Computed values

Formula; Symmetry; Case; Functional; Result; measured
Ba3 Ca2 Ge2 N6(11-2) surface; C2/m, #12; -; r2SCAN; γ_surf 0.7 J m-2; -
B2 Cr1 O6 Zn1; R-3, #148; -; r2SCAN+U; "G-modulus 79 GPa; Young's modulus (Y) 208 GPa"; -
Co1 Fe2 Ir1; Fm-3m, #225; -; r2SCAN; calculated bandgap energy 0.0 eV; -
Co1 N4 Sc6; I4/mmm, #139; -; r2SCAN; formation energy per atom -1.7 eV/atom; -
Cd1 Cs1 Rb1 Sn1 Te4; I222, #23; -; r2SCAN+rVV10; formation energy per atom -0.8 eV/atom; -
chalcopyrite ZnGeAs2; I-42d, #122; -; HSE06; "calculated smallest valence-to-conduction band separation at the same k-point 0.98 eV; density 5.25 g cm⁻³; energy relative to competing phases -55 meV/atom"; band gap = 1.15 eV (chalcopyrite, 300 K), density = 5.32 g/cm³ (chalcopyrite)
Ba2CdNbO6; Fm-3m; -; r2SCAN, from the Fermi surface; average plasma frequency ωp 2.49 eV; -
CsPaO3; R-3; temperature: 300, mass of: Pa, mass: 180.9; Boltzmann equation in the hybrid HSE06, with Pa's mass set to 180.9; "wave-like tunneling fraction of κL at room temperature from the HSE06 Boltzmann transport equation with one element's atomic mass altered 8.78 %; four-phonon scattering fraction for heat-carrying phonons at room temperature (BTE, HSE06, one element's mass changed) 10.3 %; 50% heat accumulation mean free path Λ50 at room temperature from the Boltzmann transport equation (HSE06, mass substitution on one element) 6.6 nm; a-axis lattice thermal conductivity at room temperature (BTE, HSE06, atomic mass of one element modified) 3.04 W m⁻¹ K⁻¹; HSE06 phonon thermal conductivity in the b direction at room temperature from Boltzmann transport theory with one element's mass artificially altered 3.04 W m⁻¹ K⁻¹; lattice thermal conductivity along the c axis at room temperature (BTE, HSE06) with the atomic mass of one element altered 0.86 W m⁻¹ K⁻¹"; -
Ca1 O2; C2/c, #15; -; r2SCAN+rVV10; B0 102 GPa; -
Ag1 Cu1 Hg1 Sn1 Te4(114) surface; I-4, #82; -; r2SCAN+rVV10; γ_surf 0.5 J m-2; -
Ir1 O6 Y2; P21/c, #14; -; r2SCAN, with HSE06's ε∞; "highest phonon frequency at Γ with the non-analytical term correction 733 cm-1; static birefringence 0.37"; -
ZnGa3; Pm-3m; -; PBEsol; formation energy per atom 0.0 eV/atom; -
herzenbergite (SnS); -; -; HSE06; "calculated smallest valence-to-conduction band separation at the same k-point 1.48 eV; calculated Eg^SOC 1.16 eV"; smallest direct gap = 1.39 eV (alpha-SnS, orthorhombic Pnma, single crystal, 27 K, spectroscopic ellipsometry), band gap = 1.1 eV (orthorhombic, approximate)
SrO2; Immm; -; r2SCAN; formation energy per atom -2.1 eV/atom; SrO2 (I4/mmm): formation enthalpy = -153.6 kcal/mol (298 K)
Cd1 Pt1 Sc1; Cmcm, #63; -; r2SCAN; "G-modulus 38 GPa; Young's modulus (Y) 103 GPa"; -
Tl2Ta2Si3O12; P213; -; r2SCAN; average volume per atom 14 Å³ per atom; -